Task: estimate the DFT (PBEsol) result for strontium orthovanadate (space group #166) (-2.4% (0001) biaxial strain).
Answer: calculated band gap 3.7 eV
As measured, unstrained Sr3V2O8 (R-3m) has a band gap of 3.75 eV (powder, UV-vis diffuse reflectance).

Task: estimate the r²SCAN+D3(BJ) result for Na2CsNbO4 (space group #121).
Answer: electron effective mass 0.63 m_e